Simulation summary

PET-MAD-S 1.6 (machine-learned potential) gives hexagonal BeSiN₂ [P6̄m2] a lowest optical phonon at the zone centre (negative if imaginary) of -408.0 cm⁻¹.

revPBE predicts that orthorhombic PbZrO₃ [Amm2] has a calculated band gap of 2.80 eV.

GGA-PBEsol predicts that a two-dimensional (2D) nanosheet of InSbTe₃ (isotropic in-plane strain of +3%) (remark: doubtful) has a density of states within about 0.2 eV of the Fermi level of 0.094 states/eV per atom.

LAK predicts that Cs2SnGeI6 [P4/m] has a calculated smallest direct gap of 0.598 eV. When Cs2SnGeI6 (alloy, R3m) is measured, the band gap is 1.5 eV (film, optical absorption).

GGA-PBEsol gives monoclinic ScInN₂ [C2/m] a calculated smallest direct gap of 1.417 eV.

LDA gives rhombohedral YAlN₂ [R3̄m] a mean electron effective mass of 0.30 electron masses.

optB88-vdW gives tetragonal PbGe₄ [I4̄m2] (under biaxial strain of +1.2% in the (001) plane) a volume of 28.5 Å³ per atom.

GGA-PBE gives MnFeNi2 [Pmmm] (+2% biaxial strain in the (001) plane) a calculated band gap of 0.00 eV.

PET-MAD-S 1.6 (machine-learned potential) gives Al5C3As [P63mc] a volume of 13.6 Å³ per atom.

r²SCAN gives orthorhombic ScPb₂TaO₆ [Amm2] a hole mass (harmonic mean over directions) of 0.595 m_e.

HSE predicts that trigonal Bi₃As₃Te₄Se₂ [P3m1] (remark: doubtful: the step to a band edge, which was taken from another method's bands, may not hold here) has a calculated band gap of 0.30 eV.

GGA-PBEsol gives monoclinic Pb₂Se₂VO₈Cl [P2₁] a calculated smallest direct gap of 1.433 eV.

r²SCAN predicts that Mg3ZnO4 [P4/mmm] (-4.5% uniaxial strain along [001], other dimensions held) has a calculated smallest direct gap of 5.138 eV.

Stillinger-Weber (force field) gives trigonal Cd₂HgZnTe₄ [P3m1] (remark: without LO-TO splitting) a highest zone-center phonon frequency of 262 cm⁻¹.

GLLB-SC gives InSc3O6 [Pm] (at 8 GPa) a mean electron effective mass of 0.59 electron masses.

GGA-PBEsol gives rhombohedral RuCoSi₄ [R3̄m] (at 4.5 gigapascals) a lattice constant a of 3.712 Å, a lattice constant c of 20.07 Å, a density of 5.665 g/cm³, a mean distance to the nearest neighbour of 2.285 Å, a shortest distance from Si to its first shell of neighbours of 2.234 Å and a longest distance from Si to its first shell of neighbours of 2.706 Å.